First-principles data

macedonite (TiPbO₃), +2% biaxial strain in the (001) plane by DFT-PBEsol (remark: doubtful) → c 4.022 Å, mass density 8.008 g cm⁻³, longest Pb–neighbour distance in the first coordination sphere 2.822 Å, strain perpendicular to the (001) plane -4.008 % [measured: unstrained TiPbO3 (tetragonal, P4mm): a = 3.904, c = 4.151 Å, density = 7.999 g/cm³ (single crystal)]
GaSr₂AsN₄ (P4mm, #99) by PET-OMat-S (machine-learned potential) → elastic stiffness coefficient c44 48.79 GPa
AlGa₂NAs₂ (Cm, #8) by DFT-r2SCAN → DOS within ~0.2 eV of E_F 0.017 states/eV per atom
hafnium zirconium oxide Hf₂Zr₃O₁₀ (R3̄m, #166) by TPSS → m_e* 0.88 m_0
cesium thallium iron fluoride Cs₂TlFeF₆ (Fm3̄m, #225), +3.38% shear strain between [110] and [001] by DFT-PBE → max. atomic spin moment m_s 4.297 μB
Ga4SeTe5 (R-3m), on the lattice of Sb4SeTe5 by rev-vdW-DF2 → average nearest-neighbor distance ⟨d_NN⟩ 2.860 Å, mean Ga-site bond distance (CN = 6) 2.937 Å
Ge₂N₂O (Cmc2₁, #36), +2% biaxial strain in the (100) plane, other dimensions held by DFT-PBE → mean in-plane stress (negative in compression) 4.256 GPa
cesium gold sulfide Cs₄Au₆S₅ (P31m, #157), +4.5% biaxial strain in the (0001) plane by DFT-PBEsol → a-axis lattice constant 10.73 Å, c 5.054 Å, mass density 6.178 g cm⁻³, average nearest-neighbor distance ⟨d_NN⟩ 2.651 Å, distance from cesium to the closest atom in its first coordination shell 3.567 Å, longest Cs–neighbour distance in the first coordination sphere 4.616 Å [measured: unstrained Cs4Au6S5 (P31m): a = 10.243 Å (single crystal, single-crystal X-ray diffraction)]